Computed values

Within PBE, the (11-20) surface of Sn2CGe (R3m) (7.9 Å film) is found to have a CBM depth below vacuum of 4.03 eV.
Within PBEsol, the (110) surface of FeAl (Pm-3m) (8.0 Å film) is found to have a work function of 4.65 eV.
CuInGe2O6 (R3) was studied in r2SCAN, where its formation energy per atom equals -1.60 eV atom⁻¹.
LuS (No. 194) was studied in vdW-DF2 (remark: doubtful: it includes the strain energy of another functional's geometry), where its formation energy per atom equals -1.76 eV atom⁻¹. When LuS (Fm-3m) is measured, the formation enthalpy is -416.6 kJ/mol (powder, 298 K, Knudsen effusion mass spectrometry with Gibbs-Duhem integration).
The (11-20) surface of Al2O3 (R3m) (10.6 Å film) was studied in rigid-ion Morse (force field), where its specific surface energy equals 2.47 J m-2. As measured, Al2O3 (phase not stated) has a mean surface energy of 0.905 J/m² (face).
the (100) ordered Sn0.5Si0.5O2 surface (No. 113) (6.7 Å thick film) was studied in HSE06@PBE, where its CBM depth below vacuum equals 5.39 eV.
Within PBE, a neutral vacant Hf site in Hf2CN (No. 166) (52-atom simulation cell, with respect to the elemental phases) (remark: doubtful: it includes the strain energy of another functional's geometry) is found to have a formation enthalpy of 5.10 eV.
Within PBE, Au2O3 (No. 43) (remark: doubtful: it includes the strain energy of another functional's geometry) is found to have a formation energy per atom of -0.08 eV atom⁻¹. In experiments on it, the formation enthalpy is -3 kcal/mol.
Within LDA, a film with its surfaces parallel to the (110) planes of ScAu2In (approx. thickness 7 Å, Ag instead of the outermost Au) (remark: doubtful) is found to have a density of electronic states g(E) within roughly 0.2 eV on either side of the Fermi level of 0.679 states/eV per atom.
Within PBE+D3(BJ), a 2D form of Bi2O2ClBr (No. 11) (number of layers: 2) is found to have a CBM depth below vacuum of 4.82 eV.
A 2D form of GeCrTe3 was studied in HSE06, where its total magnetic moment per atom equals 0.60 μ_B/atom.
Within PBE, the (100) In2GaSb3 surface (No. 119) (6.9 Å thick film) is found to have a CBM depth below vacuum of 4.34 eV.